Simulation summary

In experiments on CaSi (Cmcm), the formation enthalpy is -99.21 kJ/mol (powder, 298 K, Knudsen effusion mass spectrometry and microbalance). PET-MAD-S 1.6 (machine-learned potential) gives CrB-type CaSi [Cmcm, no. 63] a formation energy of -0.6 eV/atom.
vdW-DF-cx predicts that magnesium tin nitride (MgSnN₂) [I4̄2d, no. 122] has a formation energy of -0.6 eV/atom.
PET-MAD-S 1.6 (machine-learned potential) gives InGa5Sb6 [Cm] a formation energy of -0.2 eV/atom.
DFT-PBE predicts that magnesium zinc silicide (MgZnSi) [P6̄m2, no. 187] has a formation energy of 0.0 eV/atom.
DFT-PBEsol predicts that intermetallic Ni₅CuAl₆ [Cmmm, no. 65] has a formation energy of -0.6 eV/atom.
DFT-PBE predicts that rutile-type TaO₂ has a formation energy of -2.6 eV/atom.
DFT-PBE predicts that BiPSe4 [Cm] has a formation energy of 0.0 eV/atom.
DFT-PBE gives yttrium scandium indium nitride (Y₂ScInN₄) [Pmmm, no. 47] a formation energy of -1.2 eV/atom.
RPBE gives HfTa₃C₂N₂ [P3m1, no. 156] (remark: doubtful: it includes the strain energy of another functional's geometry) a formation energy of -0.7 eV/atom.
PET-MAD-S 1.6 (machine-learned potential) gives NbZr3Si2Ge2 [Pm] a formation energy of -0.8 eV/atom.
MACE-MPA-0 (machine-learned potential) gives calcium tin titanium oxide (CaSnTi₂O₆) [Amm2, no. 38] a formation energy of -2.9 eV/atom.
DFT-PBE predicts that platinum iridium silicide (PtIrSi₂) [Pmn2₁, no. 31] (remark: doubtful: it includes the strain energy of another functional's geometry) has a formation energy of -0.7 eV/atom.